DFT results

Zr2TaC3 (No. 71) by PBEsol -> V/N 12.0 Å^3/atom
La2PdCuGe2 (No. 187), at a pressure of 6 GPa by optPBE-vdW -> V/N 21.5 Å^3/atom
NbSiC2 (P63mc) by SCAN -> V/N 12.2 Å^3/atom
Rb2PdO2 (No. 71) by PBEsol -> V/N 17.5 Å^3/atom
MoPt2-type VPt2, +2% biaxial strain parallel to (001) by mBEEF -> V/N 14.3 Å^3/atom; vs lab value: unstrained VPt2 (Immm): volume = 14.39 Å³/atom (diffraction)
Be2Zn3Se4Te (No. 160), -1% biaxial strain parallel to (11-20) by SevenNet-0+D3(BJ) (machine-learned potential) -> V/N 21.1 Å^3/atom
CeHCl2 (No. 194) by rVV10 -> V/N 21.9 Å^3/atom
Rh2In3 (No. 164), at a pressure of 8 GPa by rMS-RPBEl -> V/N 18.2 Å^3/atom
MgScPtRh (No. 216) by PET-OMAD-S (machine-learned potential) -> V/N 15.7 Å^3/atom
Ag4CaAs2 (No. 166) by LDA -> V/N 18.6 Å^3/atom
MgZnCdSnSe4 (I-4) by r2SCAN -> V/N 28.6 Å^3/atom
Ru2CO (No. 141) by HISS (remark: doubtful: it relaxed to a cell whose proportions differ from the given one's by over 8%) -> V/N 10.2 Å^3/atom
CrCl3 (No. 167) by PBEsol -> V/N 19.5 Å^3/atom; vs lab value: CrCl3 (P3212): volume = 22.60 Å³/atom (diffraction)
Cs2PtH2 (I4/mmm) by vdW-DF3-opt2 -> V/N 25.1 Å^3/atom
TiNb2CN2 (No. 156) by PET-OMat-S (machine-learned potential) -> V/N 11.0 Å^3/atom
TaAuAl (No. 189) by MS1 -> V/N 16.6 Å^3/atom
In3AlSb2As2 (C2) by SevenNet-l3i5 (machine-learned potential) -> V/N 31.2 Å^3/atom
Pb2O3 (No. 14) by SevenNet-0 (machine-learned potential) -> V/N 16.3 Å^3/atom; vs lab value: volume = 15.28 Å³/atom (diffraction)
K2MgZnAu2Se4 (No. 21) by MS1 -> V/N 27.4 Å^3/atom
Sr2Mg4Bi3Sb (No. 38) by PBEsol+D3(BJ) -> V/N 28.2 Å^3/atom
CdMgZn3S2Te3 (No. 8) by r2SCAN+rVV10 -> V/N 26.3 Å^3/atom
SrCa2LaNi (No. 123), -2.25% biaxial strain parallel to (100) by PBEsol -> V/N 33.6 Å^3/atom
Tl4GeBi2S (No. 121) by r2SCAN+D3(BJ)-ATM -> V/N 35.2 Å^3/atom
ZnIn4As4S (R3m) by PET-OMat-S (machine-learned potential) -> V/N 28.0 Å^3/atom
PdGa2 (No. 140) by rSCAN -> V/N 16.4 Å^3/atom
Co2HfSi2 (No. 139) by PET-OMat-S (machine-learned potential) -> V/N 13.4 Å^3/atom
YScAlN3 (P3m1), +0.8% uniaxial strain along [1-100] by N12 -> V/N 11.1 Å^3/atom
Na4RaP2 (No. 166) by HSE06 -> V/N 26.2 Å^3/atom
RhNiAs (No. 216) by PBEsol -> V/N 14.2 Å^3/atom; vs lab value: RhNiAs (P4/nmm): volume = 12.93 Å³/atom (diffraction)
AgCu2VSe4 (P-42m) by TM -> V/N 22.8 Å^3/atom
ordered W0.4Mo0.6 (No. 166) by PBEsol -> V/N 15.5 Å^3/atom
TaV2SiC4 (No. 156) by r2SCAN+SOC -> V/N 11.7 Å^3/atom